| Crystal | Symmetry | lab value | Method | K$_0$ [GPa] |
|---|---|---|---|---|
| HgCd$_7$Te$_8$ | F-43m | - | r2SCAN+rVV10 | 43 |
| MnN | F-43m | MnN (I4/mmm): bulk modulus = 173 GPa (powder, X-ray diffraction in a diamond anvil cell) | r2SCAN | 157 |
| Ca$_3$(BO$_3$)P | P6$_3$/mmc | - | r2SCAN | 72 |
| tetragonal cesium azide | - | bulk modulus = 18 GPa | r2SCAN | 18 |
| LiVSi$_2$O$_6$ clinopyroxene | C2/c | - | r2SCAN+U+rVV10 | 134 |
| strontium hexahydroxocuprate(II) | P2$_1$/c | - | r2SCAN+rVV10 | 69 |
| Ag$_2$ZnSiO$_4$ | Pc | - | r2SCAN+rVV10 | 115 |
| SrBi$_2$O$_6$ | P-31m | - | r2SCAN | 83 |
| LaNb7O12 | P21/c | - | r2SCAN | 181 |
| ZrMn$_2$ | P6$_3$/mmc | bulk modulus = 150 GPa (powder, high-pressure X-ray diffraction) | r2SCAN | 85 |
| Mg6Ni16As7 | Fm-3m | - | r2SCAN | 151 |
| orthorhombic Ni$_3$Sb | - | - | r2SCAN | 188 |